First-principles data

Within PET-OMAD-S (machine-learned potential), tin in P6<sub>3</sub>/mmc is found to have an atomic volume of 35 Å³ per atom. Measurements on Sn (I41/amd) find a volume of 27.06 Å³/atom (298 K, diffraction).